Simulation summary

Cu4As6N12O in I-43m, #217, under 12 GPa / PET-OMat-S (machine-learned potential) / atomic volume 12 Å³/atom
Ba4SiBr4 in C2/m, #12 / PET-MAD-S 1.6 (machine-learned potential) / atomic volume 44 Å³/atom
ZnTiBr6 in R-3, #148 / PET-MAD-S 1.6 (machine-learned potential) / atomic volume 26 Å³/atom
BaCa3Ge4O12 in Pm, #6, ε_biax = -3.6% in the (100) plane / rigid-ion Morse (force field) (remark: doubtful) / atomic volume 10 Å³/atom
UGeS in P4/nmm, #129 / DFT-r2SCAN (remark: doubtful) / atomic volume 21 Å³/atom; vs lab value: volume 20.11 Å³/atom (diffraction)
HfTaNb2S8 in C2/m, #12 / rVV10 / atomic volume 21 Å³/atom
ZnPbO3 in R-3, #148 / MACE-MPA-0 (machine-learned potential) / atomic volume 13 Å³/atom
V3NiGe2Si2 in Pmm2, #25 / MACE-MPA-0 (machine-learned potential) / atomic volume 14 Å³/atom
InPtSi in Pnma, #62 / DFT-PBEsol / atomic volume 18 Å³/atom
TlMgSbBr6 in P312, #149, under 0.5 GPa / SevenNet-0 (machine-learned potential) / atomic volume 35 Å³/atom
alpha-carbon tetrafluoride, ε_biax = +1% in the (001) plane / r2SCAN+D3(BJ) / atomic volume 13 Å³/atom; vs lab value: unstrained CF4 (C2/c): volume 13.32 Å³/atom (diffraction)
K4AuI2Cl in P-1 / DFT-HSE06 / atomic volume 41 Å³/atom